c-BAs; MACE-MPA-0 (machine-learned potential); modulus of rigidity (Hill average) 78.93 GPa; aggregate Young's modulus Y (VRH) 205.5 GPa; elastic stiffness coefficient c11 245.5 GPa; elastic stiffness coefficient c12 136.8 GPa; elastic stiffness coefficient c44 101.3 GPa; Poisson's ratio ν_H in the Hill approximation 0.302; vs observed: shear modulus 128 GPa (zinc blende, single crystal, from measured elastic constants), Young's modulus 388 GPa (cubic, single crystal), C11 291 GPa (single crystal, 295 K, picosecond interferometry), C12 79.5 GPa (cubic, single crystal, 298 K), C44 173 GPa (single crystal, 295 K, picosecond interferometry), Poisson's ratio 0.22 (cubic)
SnGeSe2, two-dimensional crystal; GGA-PBE (remark: doubtful); ionization potential (IP) 4.5 eV
GeSi3 (P2/m); HSE; computed energy gap 1.0 eV
Al4AsP3 (P-43m), biaxially strained by -0.75% in the (111) plane; GFN1-xTB (tight binding); lowest zone-center optical phonon frequency (negative if imaginary) 95.21 cm⁻¹
matlockite-type PbFBr; GGA-PBEsol; mass density 7.826 g/cm3; average nearest-neighbor distance 2.749 Å; unit cell dimension a 4.146 Å; lattice constant c 7.558 Å; average nearest-neighbor distance at the 13-coordinate Br site 3.410 Å; vs observed: a = 4.18, c = 7.59 Å (PbFCl type)
WTaSe4 (P-3m1); DFT-LDA; mean density of states in a window of roughly ±0.4 eV centred on E_F 0.353 states/eV per atom
half-Heusler MgAuSn (F-43m), at 6 GPa; PET-MAD-S 1.6 (machine-learned potential) (remark: without LO-TO splitting); highest phonon wavenumber at q = 0 (without LO–TO splitting) 246 cm⁻¹
Cd3ZnSe4 (P21); r²SCAN; hole eff. mass (directional harmonic avg.) 0.279 m_e
Hf2TiS6, sheet, +1.5% biaxial strain in its plane; GGA-PBEsol; average nearest-neighbor distance 2.478 Å; distance between the outermost atomic planes 2.904 Å; distance from titanium to the closest atom in its first coordination shell 2.431 Å; first-shell Ti bond distance (max.) 2.454 Å
Ga3Li (Pm-3m), on the lattice of Ga3Ge; PW91 (remark: doubtful); mean density of states in a window of roughly ±0.2 eV centred on E_F 0.453 states/eV per atom; Fermi velocity averaged over the Fermi surface 10.17 10⁵ m/s
InAlSe2Te (Cm), under uniaxial strain of +0.75% in the [100] direction; PBE+D3(BJ); mean density of states in a window of roughly ±0.2 eV centred on E_F 0.124 states/eV per atom; energy relative to the unstrained structure 0.236 meV atom⁻¹; uniaxial stress (+ tensile, − compressive) 0.423 GPa
CuZnGaSb2 (Pmmm); PET-MAD-S 1.6 (machine-learned potential); bulk elastic modulus 62 GPa
KLaSn2O6 (Fm-3m); LDA+U; modulus of rigidity (Hill average) 98.96 GPa; aggregate Young's modulus Y (VRH) 250.8 GPa; elastic stiffness coefficient c11 345.5 GPa; elastic stiffness coefficient c12 96.30 GPa; elastic stiffness coefficient c44 84.79 GPa
CuCl2 (Pnnm), biaxially strained by -2% in the (010) plane; DFT-LDA; mean density of states in a window of roughly ±0.2 eV centred on E_F 0.913 states/eV per atom; maximum local spin moment 0.000 Bohr magnetons; vs observed: unstrained CuCl2 (monoclinic layered, C2/m): ordered moment 0.5 μB (for Cu, 2 K, neutron powder diffraction)
In3Ga3S2Se4 (Cm); r2SCAN+D3(BJ); distance from selenium to the closest atom in its first coordination shell 2.431 Å; first-shell Se bond distance (max.) 2.633 Å
Cu2In3Sn (Amm2), at 1.5 GPa; DFT-LDA; cell volume per atom 19 Å³ per atom
FeSbO4 (F222), +2.4% (100) biaxial strain, out-of-plane dimension fixed; LDA+U; total magnetic moment per atom 0.0 μ_B/atom
MgAc4HgGe2 (R-3m); r²SCAN; mass density 8.407 g/cm3; average nearest-neighbor distance 3.405 Å; unit cell dimension a 5.631 Å; lattice constant c 27.58 Å; average nearest-neighbor distance at the 14-coordinate Mg site 3.680 Å
AgTe3 (Im-3m); MACE-MPA-0 (machine-learned potential); modulus of rigidity (Hill average) 19.41 GPa; aggregate Young's modulus Y (VRH) 51.21 GPa; elastic stiffness coefficient c11 101.3 GPa; elastic stiffness coefficient c12 20.14 GPa; elastic stiffness coefficient c44 11.25 GPa; Poisson's ratio ν_H in the Hill approximation 0.319
KYHf2O6 (Fm-3m); MACE-MPA-0 (machine-learned potential); bulk elastic modulus 164 GPa
MgB2Ge2 (Pnnm); r²SCAN; cell volume per atom 16 Å³ per atom
SnS2 (I4/m); SCAN; computed energy gap 0.6 eV; vs observed: SnS2 (P-3m1): band gap 2.31 eV
Pb5Ge2Si5 (P3m1); PET-OMat-S (machine-learned potential); formation energy from the elements 0.2 eV atom⁻¹
GeSi7 (Pm), under uniaxial strain of +2.4% in the [001] direction, other dimensions fixed; r²SCAN; average nearest-neighbor distance 2.375 Å; distance from germanium to the closest atom in its first coordination shell 2.399 Å; first-shell Ge bond distance (max.) 2.426 Å